crystal; space group; system; expt.; functional; remark; calculated band gap [eV]
monoclinic ordered PbSe0.6Te0.4; C2/m, No. 12; -; -; optB88-vdW; -; 0.56
tetragonal BaAgSeF; P4/nmm, No. 129; +3% uniaxial strain along [100], other dimensions held; -; DFT (PBEsol); -; 1.13
L21 MnCo2Al; -; +0.8% biaxial strain in the (001) plane; -; PBEsol+DMFT; -; 0.00
trigonal ordered Sn0.25Si0.75; P3m1, No. 156; -3% uniaxial strain along [0001]; -; GW (G₀W₀@r²SCAN); doubtful; 0.49
tetragonal WRu4Al3; I4/mmm, No. 139; -0.75% uniaxial strain along [100]; -; r²SCAN+D3(BJ); -; 0.00
trigonal CaWF6; P312, No. 149; on the lattice of SrWF6; -; SCAN+rVV10; -; 0.00
L12 Ag3In; -; +1.12% shear strain between [001] and [110]; -; r²SCAN+SOC; -; 0.00
TiGeO4; Cmmm; -1.5% uniaxial strain along [001]; -; HSE06 hybrid DFT; -; 2.92
rhombohedral ordered Cd0.75Hg0.25Te; R3m, No. 160; -; Cd0.75Hg0.25Te (alloy, F-43m): optical gap = 1.15 eV (film, electrodeposited as x = 0.72, annealed at 300 C with Hg loss, optical absorption); DFT-LDA; doubtful: the result may owe much to the strain of another method's geometry; 0.00
orthorhombic MnFeInGa; Pmmm, No. 47; -1% biaxial strain in the (010) plane; -; r2SCAN meta-GGA; -; 0.00
SrZnC2O6; R-3; -; -; DD-RSH-CAM; -; 8.81
Li2BaHfO4; I-42m; on the lattice of Li2BaTiO4; -; HSE06 hybrid DFT; -; 5.60
monoclinic Be2ZnSe3; Cc, No. 9; -; -; HISS; -; 3.87
Zr2Se; P63/mmc; -; -; TPSS; -; 0.00
trigonal titania; P-3m1, No. 164; -; TiO2 (anatase, I41/amd): band gap = 3.2 eV; HSE06+D3(BJ); -; 4.16
trigonal NaSrInF6; P312, No. 149; -; -; HSE06 hybrid DFT; -; 7.78
rhombohedral FrBe2BO3F2; R32, No. 155; +1% biaxial strain in the (0001) plane; -; DD-r²SCANH; -; 10.00
trigonal SnVS3Se; P3m1, No. 156; on the lattice of SnTaS3Se; -; r²SCAN+rVV10; -; 0.00
orthorhombic Zr3Mo; Cmmm, No. 65; -; -; HSE06 hybrid DFT; -; 0.00
tetragonal ordered Li0.5Na0.5GaS2; I-4, No. 82; -; -; HSE06 hybrid DFT; -; 4.01
beta-cristobalite silicon dioxide; I-42d, No. 122; +1% uniaxial strain along [100]; unstrained SiO2 (phase not stated): band gap = 9.0 eV (300 K); RS-DDH; -; 10.15
tetragonal AlLaSn; I4/mmm, No. 139; -; -; MS-PBEl; -; 0.00
tetragonal Sr2NbO4; I4/mmm, No. 139; on the lattice of Ba2NbO4; -; HSE06 hybrid DFT; -; 0.00
cubic V7Rh; Im-3m, No. 229; -; -; DFT-LDA; -; 0.00